Calculated properties

| Crystal | Symmetry | System | Method | Remark | Result | experimental value |
|---|---|---|---|---|---|---|
| GaInAsSb | Pmm2 | uniaxial strain ε = +1% along [010] | PET-OMat-S (machine-learned potential) | without LO-TO splitting | highest Γ-point phonon frequency 209 cm^-1 | - |
| AgAlTe2 | Amm2 | P = 2 GPa | r²SCAN+D3(BJ)-ATM | - | V/N 26 Å³ per atom | AgAlTe2 (I-42d) at ambient pressure: volume 29.31 Å³/atom (diffraction) |
| ordered W0.5Mo0.5S2 | Pm | - | r2SCAN | - | orientationally averaged effective hole mass (harmonic average) 0.639 m0 | - |
| CsCl-type LiMg | - | P = 3 GPa | PBE | without LO-TO splitting | highest Γ-point phonon frequency 355 cm^-1 | - |